- Ca4PCl5 (C2/m): optB88-vdW calculated band gap 1.88 eV
- Rb2AuBr (R-3m), lattice parameters set to Rb2AuCl values: hybrid DFT (HSE06) calculated band gap 3.27 eV
- BaScGa (P4/nmm): hybrid DFT (HSE06) calculated band gap 0.00 eV
- zinc-blende BP (F-43m): hybrid DFT (HSE06) calculated band gap 2.01 eV [measured: band gap = 2.0 eV (zinc blende)]
- TiO (P-6m2): GFN1-xTB (tight binding) (remark: doubtful: so small a gap may close between the k-points) calculated band gap 0.09 eV
- AgMnAlTe3 (Cm): DFT (r2SCAN) (remark: not the ground state) calculated band gap 0.90 eV
- Y3GaAlSb5 (R3m): hybrid DFT (HSE06) calculated band gap 0.79 eV
- ZnVN2 (R-3m), on the lattice of MgVN2: BLYP calculated band gap 0.00 eV
- Ti2RhPt (P4/mmm): DFT (LDA) calculated band gap 0.00 eV
- Mg2ZrIn (P4/mmm): hybrid DFT (HSE06) calculated band gap 0.00 eV
- Zr2TiHfO8 (C222): GW (G0W0 from r2SCAN) calculated band gap 4.90 eV
- ordered Sc0.5In0.25Al0.25N (R-3m), under biaxial strain of -0.75% in the (0001) plane: hybrid DFT (HSE06) calculated band gap 2.54 eV
- In2IBr (C2/m): DFT (LDA) calculated band gap 0.00 eV
- SiP (P-3m1): rev-vdW-DF2 calculated band gap 0.16 eV [measured: SiP (Cmc21): band gap = 1.71 eV]
- Pt5AlP (P4/mmm): hybrid DFT (HSE06) calculated band gap 0.00 eV
- La3Y3Zn3AlIn2 (Imm2): hybrid DFT (HSE06) calculated band gap 0.00 eV